Calculated properties

compound & space group & system & method & result & measured \\
\hline
tetragonal ordered SrGe0.5Si0.5N2 & I-4 & on the lattice of Ca2GeSiN4 & GLLB-SC & computed energy band gap 6.42 eV & - \\
tetragonal Ir3NiSi2 & P-4m2 & - & hybrid DFT (HSE06) & formation energy per atom -0.60 eV atom⁻¹ & - \\
In4GaP3Bi2 & Imm2 & - & DFT (r2SCAN) & density of states within about 0.2 eV of the Fermi energy 0.050 states/eV per atom & - \\
tetragonal ordered YZrGe0.5Si0.5 & P4mm & - & PET-OMat-S (machine-learned potential) & formation energy per atom -0.70 eV atom⁻¹ & - \\
orthorhombic Ba2SrO3 & Immm & - & r2SCAN+D3(BJ)-ATM & effective mass of electrons 0.51 m₀ & - \\
cubic columbium & Pm-3n & - & hybrid DFT (HSE06) & computed energy band gap 0.00 eV & Nb (phase not stated): band gap 0 eV (a metal, no gap) \\
M'-type gadolinium orthotantalate & - & +2% biaxial strain in the (001) plane, other dimensions held & DFT (r2SCAN) & magnetic moment 1.17 μ_B/atom & unstrained GdTaO4 (C2/c): saturation moment per atom 1.147 μB (powder, saturating magnetisation at 2 K and 9 T) \\
NbRuIrCo & Pmmm & -0.8% biaxial strain in the (001) plane & PBEsol+SOC & density of states within about 0.2 eV of the Fermi energy 0.875 states/eV per atom; average Fermi velocity 3.882 10⁵ m/s & - \\